Computed values

NaLi(N3)2 (P-4) by r²SCAN -> density 1.76 g/cm³, energy above competing phases 74 meV/atom, cohesive energy 4.02 eV/atom
Tm₂Cd₂Zn₁₅ (R3̄m, no. 166) by r²SCAN -> bulk modulus 93 GPa
dolomite CaMg(CO3)2 (R-3) by r²SCAN -> volume 10.7 Å³ per atom; vs lab value: volume 10.71 Å³/atom (diffraction)
Hg3SnF6 (P-1) by r²SCAN+rVV10 with independent particles and HSE06's gap, where absorption reaches 1 per μm (remark: by direct transitions alone, 0.42 eV above the indirect gap) -> photon energy at which absorption reaches 1 per μm 2.84 eV